BiMg2VO6 (Pnma); LDA; static ε_r: 13
hexagonal yttrium monoaluminate; PBEsol; cell parameter a: 3.447 Å; lattice parameter c: 11.343 Å [lab value: a = 3.678, c = 10.52 Å (hexagonal)]
ZnSeO3 (Pbca); r2SCAN+rVV10; cell parameter a: 6.177 Å; unit cell dimension b: 11.999 Å; lattice parameter c: 7.091 Å [lab value: a = 6.225, b = 11.976, c = 7.188 Å (diffraction, on the paper's own axes)]
RbInS2 (C2/c); r2SCANh; calculated smallest direct gap: 3.31 eV
MnSiO3 (P21/c); rev-vdW-DF2; shear modulus (isotropic average): 40.3 GPa; aggregate Young's modulus: 104 GPa; polycrystalline Poisson's ratio ν: 0.292; single-crystal elastic constant C11: 126 GPa; single-crystal elastic constant C12: 53.2 GPa; single-crystal elastic constant C13: 58.8 GPa
hexagonal gallium monosulfide; vdW-DF3-opt2; cell parameter a: 3.604 Å; lattice parameter c: 15.479 Å [lab value: a = 3.587 Å (GaS type)]
lithium trivanadate (LiV3O8) (P2_1/m); HSE06 (remark: the highest of several in any direction); long-wavelength LO phonon frequency ω_LO: 1117 cm⁻¹
Na3Li(SO4)2·6H2O (R3c); PBE+D3; volume per atom: 10 Å3/atom
Pb2VO2(SeO3)2Cl (P2_1); MS2; volume per atom: 16 Å3/atom [lab value: volume = 15.75 Å³/atom (293 K, diffraction)]
YNiC2 (Amm2); HSE06; Debye temperature (Θ_D): 617 K [lab value: YNiC2 (Cm): Debye temperature = 620 K (polycrystal, calorimetric, relaxation calorimetry)]
Mn2Al3Si3O11(OH)3 (P2_1/m); BEEF-vdW; volume per atom: 9 Å3/atom [lab value: volume = 9.33 Å³/atom (diffraction)]
perovskite rubidium cobalt trifluoride; PBE0; calculated smallest direct gap: 5.95 eV
rock-salt europium(II) telluride; r2SCAN+rVV10 (remark: the same as without the splitting, since it is a metal in r²SCAN+rVV10); maximum phonon frequency at Γ with the non-analytical term correction: 116 cm⁻¹ [lab value: EuTe (phase not stated): zone-centre LO phonon = 145 cm⁻¹ (1.8 K, resonant Raman scattering)]
CuAlTe2 (I-42d); SCAN; volume per atom: 27 Å3/atom
helvine (Be3Mn4Si3O12S); revTPSS; volume per atom: 12 Å3/atom [lab value: volume = 12.14 Å³/atom (diffraction)]
caesium carbonate (Cs2CO3) (P2_1/c); MS2; calculated E_gap: 3.7 eV
wurtzite CdS (P63mc); PBE+D3 (remark: of the electrons alone, at long wavelengths); refractive index (RI): 2.45; birefringence: 0.0174 [lab value: refractive index = 2.34 (single crystal, typical approximate value), size of the birefringence = 0.018 (single crystal, at 650 nm)]
ottemannite ditin trisulfide (Pnma); BEEF-vdW; cell parameter a: 9.321 Å; unit cell dimension b: 3.820 Å; lattice parameter c: 14.661 Å [lab value: a = 8.878, b = 3.751, c = 14.02 Å (diffraction, on the paper's own axes)]
RbSc(SeO3)2 (P63mc), on the r2SCAN structure; HSE06 with spin-orbit coupling; calculated E_gap: 5.9 eV [lab value: optical gap = 4.9 eV (298 K, UV-vis diffuse reflectance)]
tephroite (manganese(II) orthosilicate); PBEsol; volume per atom: 11 Å3/atom [lab value: volume = 11.61 Å³/atom (diffraction)]
CuAl2-type Zr2Ni; r2SCAN+rVV10; volume per atom: 18 Å3/atom [lab value: volume = 18.32 Å³/atom (diffraction)]
NbS2Cl2 (C2/m), after r2SCAN+rVV10 structural relaxation; mTASK; calculated E_gap: 2.1 eV [lab value: band gap = 1.89 eV (single crystal, 298 K, indirect, optical absorption)]
tetragonal trinickel phosphide; PBEsol, at 300 K with vibrations, on the crystal relaxed again in that; volume per atom: 11 Å3/atom [lab value: volume = 10.98 Å³/atom (diffraction)]
Cd3As2 (I41/acd); LDA; enthalpy of formation: 0.0 eV per atom [lab value: formation enthalpy = -39 kJ/mol, or -0.08 eV/atom (298 K, thermochemical tables)]